{"compound": "scandium titanium nitride (Sc3TiN4)", "space_group": "Cmmm", "method": "DFT (r2SCAN)", "compression modulus [GPa]": 234}
{"compound": "vanadium molybdenum oxide (VMo2O5)", "space_group": "P-1", "method": "r2SCAN+U", "shear modulus μ [GPa]": 71, "Young's modulus [GPa]": 188}
{"compound": "iron fluoride (Fe4F13)", "space_group": "R3", "method": "r2SCAN+U", "E_form [eV atom⁻¹]": -2.44}
{"compound": "scandium selenide (Sc2Se3)", "space_group": "Fddd", "measured": "band gap = 2.13 eV", "method": "r2SCAN+rVV10", "calculated direct gap Eg^dir [eV]": 0.90}
{"compound": "GeNb2O7", "space_group": "P21/c", "method": "r2SCAN+rVV10", "E_form [eV atom⁻¹]": -2.55}
{"compound": "strontium cobalt phosphide (SrCo2P2)", "space_group": "I4/mmm", "measured": "volume = 16.71 Å³/atom (diffraction)", "method": "DFT (PBEsol)", "volume per atom [Å³ per atom]": 15.9}
{"compound": "Zn2SeS", "space_group": "P-42c", "method": "r2SCAN+rVV10", "total magnetic moment per atom [μB/atom]": 0.00}
{"compound": "copper scandium oxide (CuSc2O4)", "space_group": "P-1", "method": "DFT (r2SCAN)", "total magnetic moment per atom [μB/atom]": 0.00}
{"compound": "zinc gallium germanide (Zn2Ga3Ge5)", "space_group": "I4/mmm", "method": "DFT (r2SCAN)", "total magnetic moment per atom [μB/atom]": 0.00}
{"compound": "AlPO4", "space_group": "P-6", "measured": "AlPO4 (phase not stated): density = 2.56 g/cm³ (296 K)", "method": "DFT (r2SCAN)", "ρ [g/cm3]": 2.07, "E_hull (compound itself excluded from the hull) [meV atom⁻¹]": 250, "atomisation energy per atom [eV atom⁻¹]": 5.67}
{"compound": "Cs6Ti7Te14", "space_group": "R-3", "system": "(02-21) surface", "method": "DFT (r2SCAN)", "E_surf [J m-2]": 0.17}
{"compound": "lithium oxide (Li7O3)", "space_group": "P2/m", "method": "DFT (r2SCAN)", "volume per atom [Å³ per atom]": 9.5}